Calculated properties

crystal  symmetry  system  measured  functional  volume [Å³ per atom]
ferruccite (sodium fluoborate)  Cmcm  -  volume 12.11 Å³/atom (diffraction)  PBE0  12.3
Mo$_{2}$CoP$_{2}$  Pnma  -  -  DFT (r2SCAN)  13.3
AuCdGa  P$\bar{6}$2m  -  -  DFT (r2SCAN)  19.0
CsCl-type DyMg  -  -  volume 27.13 Å³/atom (diffraction)  DFT-PBE  27.1
LaIBr  P6$_{3}$mc  -  -  r2SCAN+rVV10  37.0
Li$_{2}$ReIrB$_{2}$  Fdd2  -  -  DFT (r2SCAN)  12.4
Co$_{2}$O$_{2}$(OH)$_{2}$·H$_{2}$O  P1  no spin  -  r2SCAN+rVV10  8.1
Cr$_{3}$F$_{7}$  C2/c  -  -  r2SCAN+U  14.6
NbWNi$_{2}$B$_{2}$  P2$_{1}$/m  -  -  DFT-PBE  10.7
Th$_{2}$NiP$_{2}$  P6$_{3}$/mmc  -  -  DFT (r2SCAN)  20.9
MgZnO2  P4/mmm  -  -  DFT (r2SCAN)  9.5
S$_{2}$O$_{3}$F$_{4}$  R3  -  -  r2SCAN+D4  15.1